Computed values

formula, symmetry, system, functional, atomic volume [Å³ per atom], experiment
NaSrSb, F-43m, -, optB88-vdW, 37, -
MgAl2GeN4, I-42m, -, PET-OMAD-S (machine-learned potential), 11, -
KInC2O6, R-3, +0.8% biaxial strain in the (0001) plane, DFT (r2SCAN), 13, -
Cu3Sn, P63/mmc, -, hybrid DFT (HSE06), 14, "Cu3Sn (Cmcm): volume 14.28 Å³/atom (293 K, diffraction)"
Ni5Al3, Im-3m, -, DFT (r2SCAN), 11, -
MgSnO3, P21/m, -, DFT-PBEsol, 13, -
CsI3, R-3m, -, DFT (r2SCAN), 49, CsI3 (Pnma): volume 47.45 Å³/atom (diffraction)
BaSrAuAg, F-43m, -, hybrid DFT (HSE06), 32, -
CaLaSe2, R-3m, -, DFT-PBEsol, 26, -
SnZrCl6, R-3, under uniaxial strain of +0.8% in the [0001] direction, DFT (LDA), 25, -
ZnScSe2, P4/mmm, -, PET-OMat-S (machine-learned potential), 21, -
Lu2ZrIn, P4/mmm, -, DFT (r2SCAN), 25, -
Sr4CaTe5, I4/mmm, -, r2SCAN+rVV10, 36, -
Sr2P, Pnnm, -, BLYP, 41, -
Zn2OS, I-42d, -, BEEF-vdW, 16, -
SrO2, Cmcm, -, DFT (LDA), 16, SrO2 (I4/mmm): volume 13.76 Å³/atom (diffraction)